[r²SCAN] triclinic Nb2W (P-1): density of states N(E) averaged over approximately EF ± 0.2 eV = 0.951 states/eV per atom
[LDA] hexagonal Ni2B (dinickel boride) (P6_3/mmc): atomic volume = 8.7 Å³ per atom [expt.: Ni2B (I4/mcm): volume 8.82 Å³/atom (diffraction)]